First-principles data

Crystal; Space group; Case; Method; Remark; Highest-frequency Γ mode without LO–TO splitting [cm^-1]; experiment
BiInS3; #160; -; PET-OMat-S+D3(BJ) (machine-learned potential); without LO-TO splitting; 284; -
delafossite CuInO2; -; -1.5% uniaxial deformation along [1-100]; SevenNet-l3i5+D3(BJ) (machine-learned potential); without LO-TO splitting; 638; unstrained CuInO2 (3-layer polytype, R-3m): highest zone-centre phonon = 678 cm⁻¹ (powder, Raman)
NiAg4; #71; -; SevenNet-l3i5 (machine-learned potential); without LO-TO splitting; 188; -
CoPt7; #225; -; hybrid DFT (HSE06); "doubtful; without LO-TO splitting"; 206; -
BeZn2SeTe2; Imm2; -; SevenNet-0+D3(BJ) (machine-learned potential); without LO-TO splitting; 437; -
PdNiIn2Bi; #156; -; PET-OMat-S (machine-learned potential); without LO-TO splitting; 157; -
CaIn3; #221; -; PET-MAD-S 1.6 (machine-learned potential); without LO-TO splitting; 181; -
Pt6AgAuZn4; #139; -; DFT (PBEsol); without LO-TO splitting; 222; -